{"formula": "Ag", "sg": "Fm-3m", "xc": "DFT (PBE)", "volume [Å³ per atom]": 17.8, "experiment": "volume = 17.05 Å³/atom (293 K, diffraction)"}